Simulation summary

S1 Te2 Ti1 (space group P21/m, No. 11)
functional: HSE06+D3(BJ)
volume: 21 Å³/atom

Pd3 Rh1 Sc4 (space group P4/mmm, No. 123)
functional: r2SCAN
phonon-limited resistivity at 300 K: 12 μΩ cm

Br1 H1 I1 Y1 (space group P63mc, No. 186)
functional: LDA
remark: without LO-TO splitting
highest zone-center phonon frequency: 1077 cm-1

ordered Mg0.25Hg0.25Zn0.5Se (space group P-4m2, No. 115), (001)-plane biaxial strain: -1.5%
functional: r2SCAN+SOC
computed band gap: 1.1 eV

β-HgS (space group F-43m), -0.5% uniaxial strain along [001]
functional: HSEsol
computed smallest direct gap: 0.326 eV
energy relative to the unstrained cell: 0.117 meV/atom
uniaxial stress, positive in tension: -0.256 GPa
experimental value: HgS (F-43m): optical gap = 0.54 eV (film, absorption edge from transmission and reflection)

Cl1 I5 Rb2 Zr1 (space group I4mm, No. 107)
functional: r2SCAN
volume: 43 Å³/atom

Ir1 O5 W1 (space group I4mm, No. 107)
functional: LDA
remark: doubtful: a missing or small moment may come from starting with too little spin, or none
net magnetic moment: 0.0 μB/atom

Ga1 Mn1 Rh2 (space group Fm-3m, No. 225), uniaxial strain ∥ [001]: -1.5%
functional: MACE-MPA-0 (machine-learned potential)
remark: without LO-TO splitting
highest zone-center phonon frequency: 211 cm-1

C1 Ge3 Pb4 (space group P-4m2, No. 115), (001)-plane biaxial strain: +1.5%
functional: r2SCAN
computed band gap: 0.0 eV

Cd5ZnSe6 (space group P3m1)
functional: PBEsol
remark: without LO-TO splitting
highest zone-center phonon frequency: 222 cm-1

Rh1 V1 Zn1 (space group P4/nmm, No. 129)
functional: vdW-DF3-opt2
computed band gap: 0.0 eV

Ag1 Al1 F6 In1 Tl1 (space group F-43m, No. 216)
functional: PET-MAD-S 1.6 (machine-learned potential)
remark: doubtful: the cell and its end members may not have kept one structure
energy of mixing from AgTl2AlF6 and AgIn2AlF6 in the Fm-3m structure: -0.058 meV/atom

Br3 Cu1 Fr4 (space group Cmmm, No. 65)
functional: HSE06
computed band gap: 2.5 eV

Ba1 Pd1 Si2 (space group R-3m, No. 166)
functional: PBEsol
volume: 22 Å³/atom

Co3 Ni1 Si6 V2 (space group Fmm2, No. 42)
functional: PET-OMat-S (machine-learned potential)
volume: 13 Å³/atom

BaIn2 (space group P6/mmm)
functional: optB88-vdW
computed band gap: 0.0 eV

yttrium scandate (YScO3) (space group R32, No. 155)
functional: PBEsol
remark: without LO-TO splitting
highest zone-center phonon frequency: 603 cm-1

InGa2AlSb4 (space group I-4)
functional: GW (G0W0@PBEsol)
computed smallest direct gap: 0.844 eV

Al1 P1 Se3 (space group C2/m, No. 12)
functional: MACE-MPA-0+D3(BJ) (machine-learned potential)
shear modulus (Hill average): 8.70 GPa
Young's modulus (Hill average): 22.63 GPa
Poisson's ratio (Hill average): 0.300

Ag1 Pd2 Zn1 (space group Fm-3m, No. 225), at 12 GPa
functional: HISS
density of states within about 0.2 eV of the Fermi level: 0.114 states/eV per atom

tin monophosphide (SnP) (space group C2/m, No. 12)
functional: rVV10
volume: 27 Å³/atom

Fe2 Ge3 Mn1 (space group Cmmm, No. 65)
functional: PET-OMat-S (machine-learned potential)
remark: without LO-TO splitting
highest zone-center phonon frequency: 304 cm-1

LaCu (space group R-3m), on the lattice of SrCu
functional: rev-vdW-DF2
remark: doubtful
mean Fermi velocity: 2.510 10⁵ m/s

WZ gallium arsenide, sheared by +4.5% between the [0001] and [11-20] axes
functional: r2SCAN
computed smallest direct gap: 0.876 eV
experimental value: unstrained GaAs (sphalerite, F-43m): band gap = 1.43 eV (at Γ)